First-principles data

compound & system & functional & volume per atom [Å^3/atom] & lab value \\
\hline
titanium dioxide-II & -1.2% biaxial strain parallel to (010) & GFN1-xTB (tight binding) & 9.0 & unstrained TiO2 (P42/mnm): volume 10.39 Å³/atom (300 K, diffraction) \\
Hg-1223 (HgBa$_2$Ca$_2$Cu$_3$O$_8$) & - & MACE-MPA-0 (machine-learned potential) & 15.5 & - \\